InZnBa [C2/m], (010) surface, 7.5 Å film by DFT-HSE06 (remark: doubtful: it includes the strain energy of another functional's geometry) => surface energy 0.56 J/m²
Ir5Mo [C2/m], (010) surface, 5.8 Å film by DFT-HSE06 => theoretical band gap 0.00 eV
AlCoY2 [P4/mmm] by r2SCAN-L => theoretical band gap 0.00 eV
Sc5As4S [I4/m], (110) surface, 12.0 Å film by OFR2 => density of states within about 0.2 eV of the Fermi level 0.227 states/eV per atom
Sr6PdZn [P-31c], Ni substituting for Pd, 1 in 4 by HISS => density of states within about 0.4 eV of the Fermi level 0.761 states/eV per atom
Ca4PdAg [P4/mcc], Ni substituting for Pd, 1 in 4 by DFT-HSE06 => substitution energy 1.74 eV
CuInHfO4 [Pmc21], Zr substituting for Hf, 1 in 4 by DFT-r2SCAN => density of states within about 0.4 eV of the Fermi level 0.193 states/eV per atom
MnTe [I-4m2], Bi_Te center, 1 in 16 by DFT-r2SCAN (remark: doubtful) => substitution energy 2.41 eV
Ni7As2Te [I4/mmm], (100) surface, 7.6 Å film by DFT-HSE06 (remark: doubtful: it includes the strain energy of another functional's geometry) => surface energy 0.93 J/m²
TaHf2Se3Te3 [Cm], 2D slab, 2 layers by TM => work function 4.72 eV
Mo5Ta4 [I4/mmm], (110) surface, 20.3 Å film by DFT-PBEsol => work function 4.71 eV
IrLaSbO [P4/nmm] by SevenNet-l3i5 (machine-learned potential) => shear modulus (Hill average) 21.81 GPa, Young's modulus (Hill average) 59.69 GPa, elastic constant C11 130.8 GPa, elastic constant C12 89.79 GPa, elastic constant C13 58.58 GPa, elastic constant C33 70.59 GPa
InGa5P2As4 [Pmm2], Sn substituting for Ga (site 1 of 5), 1 in 10 by DFT-PBEsol (remark: doubtful) => substitution energy 1.36 eV
AgMg2Ca3 [C2/m], neutral B_i center, 36-atom cell by DFT-r2SCAN => largest shift of a host atom 0.489 Å
β-CuCNS [P6_3mc] by DD-RSH-CAM => theoretical widest gap near the Fermi level 4.427 eV, theoretical gap between filled and empty levels 4.427 eV; vs expt.: band gap = 3.6 eV
AuCaSrSi3 [Fmmm], neutral Sr_Ca center, 24-atom cell, from the pure elements by r2SCAN+SOC => formation energy -0.01 eV
PtLa, slab cut parallel to the (110) plane, about 13 Å thick, with Sc for the outermost La by DFT-r2SCAN => work function 3.93 eV
Zn3Ni2Ti2 [R-3m], (10-11) surface, 10.7 Å film by DFT-HSE06 => density of states within about 0.2 eV of the Fermi level 0.413 states/eV per atom
Pb2IrCoNb2 [P-4m2] by SevenNet-0 (machine-learned potential) => volume 20.0 Å³ per atom
Fr4OCl2 [I4/mmm], (100) surface, 11.6 Å film by HISS => electron affinity 1.10 eV
Ti2Rh [Cmcm], (001) surface, 6.5 Å film by DFT-PBEsol => theoretical band gap 0.00 eV; vs expt.: bulk Ti2Rh (phase not stated): band gap = 0 eV (a metal, no gap)
Ga2TeS, neutral V_S center in a sheet, 32-atom cell by DFT-HSE06 => electron affinity 4.44 eV
Ca3Ni7SiGe [R3m] by LAK => density of states within about 0.4 eV of the Fermi level 0.538 states/eV per atom
Bi2Sb4S2Te7 [P3m1], Se substituting for Te (site 5 of 7), 1 in 21 by r2SCAN+D3(BJ) (remark: doubtful: the cells may differ in a second way, such as a distortion that only some of them made, so their differences needn't come from the stated change) => lattice constant a 4.241 Å, lattice constant c 30.48 Å, mean distance from the doped site to its 6 nearest neighbours 3.114 Å, change in volume per atom 0.758 %
Co21Ga2B6 [Fm-3m], Ni substituting for Co (next to 2 B), 1 in 21 by DFT-r2SCAN => density of states within about 0.4 eV of the Fermi level 0.910 states/eV per atom, spin polarisation near the Fermi level -59.54 %, net spin moment of the cell 24.04 μB, largest spin moment on one atom 1.956 μB
InIrY2 [P4/mmm], Zn_In center, 1 in 8 by DFT-r2SCAN => lattice constant a 3.447 Å, lattice constant c 7.787 Å, mean distance from the doped site to its 14 nearest neighbours 3.402 Å, change in volume per atom -1.027 %
Cs2Fe2TeI7 [P1], middle pair by DFT-HSE06 (remark: not the ground state; doubtful: it includes the strain energy of another functional's geometry) => interaction energy of the pair (negative for attraction) -0.786 eV
Pd3Fe [C2/m], Cd_Pd center (site 3 of 3), 1 in 24 by PET-OMat-S (machine-learned potential) => substitution energy -0.13 eV
CdHg2S3 [Cm], neutral Hg-on-Cd antisite, 30-atom cell, from the pure elements by DFT-r2SCAN (remark: doubtful: it includes the strain energy of another functional's geometry) => formation energy 1.21 eV
Cu2GeTe3 [Imm2] by MACE-MPA-0 (machine-learned potential) => formation energy -0.12 eV per atom; vs expt.: Cu2GeTe3 (phase not stated): formation enthalpy = -92 kJ/mol, or -0.159 eV/atom (298 K, EMF)
InAg4Au [C2/m] by PET-OMat-S (machine-learned potential) => formation energy -0.08 eV per atom
MgCa2AsSb [Cmc2_1], Sc_Ca center (9-fold site), 1 in 12 by optB88-vdW (remark: doubtful: it includes the strain energy of another functional's geometry) => substitution energy 1.12 eV